| Crystal | Space group | System | Functional | Remark | Result | experiment |
|---|---|---|---|---|---|---|
| orthorhombic BaCoF4 | Cmc21, no. 36 | +1% biaxial strain in the (001) plane | MACE-MPA-0 (machine-learned potential) | - | volume 16.4 Å³ per atom | unstrained BaCoF4 (Cmc21): volume 15.11 Å³/atom (296 K, diffraction) |
| MgBe3O4 | P3m1 | - | HSE06@PBE | - | calculated smallest direct gap 6.444 eV | - |
| Ca4CCl4 | I4/mmm | - | r2SCAN | - | electron effective mass 0.43 electron masses | - |
| γ-WO3 | - | +1% biaxial strain in the (001) plane | PBEsol | - | calculated smallest direct gap 1.294 eV | unstrained WO3 (P21/c): smallest direct gap 3.5 eV (direct optical gap, photoelectrochemical) |
| trigonal ordered ZrS0.5Se1.5 | P3m1, no. 156 | - | GFN1-xTB (tight binding) | doubtful: it relaxed to a cell whose proportions differ from the given one's by over 8% | lowest optical phonon at the zone centre (negative if imaginary) 10.15 cm⁻¹ | - |
| PtSe2 | - | ultrathin sheet, -0.5% uniaxial strain in its plane, at right angles to a shortest lattice vector | LDA (VWN) | - | calculated band gap 1.26 eV | - |
| trigonal CrMnSe2 | P-3m1, no. 164 | at 10 GPa | LDA | not the ground state | magnetic moment 1.65 μB per atom | - |
| tetragonal BaCaTi2O6 | P4/mmm, no. 123 | +1% uniaxial strain along [110], other dimensions held | PBEsol | - | energy relative to the unstrained cell 1.058 meV/atom; uniaxial stress, positive in tension 3.287 GPa | - |
| tetragonal HfTiSi2O8 | I-4m2, no. 119 | on the lattice of HfSnSi2O8 | PBEsol | - | mean distance to the nearest neighbour 1.722 Å; mean distance from the Ti site to its 8 nearest neighbours 2.154 Å | - |
| Ag3Cd | P63/mmc | -1.5% uniaxial strain along [0001] | MACE-MPA-0 (machine-learned potential) | - | volume 18.6 Å³ per atom | - |
| K2OsCl4Br2 | Imm2 | at 1.5 GPa | MACE-MPA-0 (machine-learned potential) | - | volume 27.2 Å³ per atom | - |
| tetragonal AsGa2AlN4 | P-4m2, no. 115 | - | PBEsol | - | volume 12.1 Å³ per atom | - |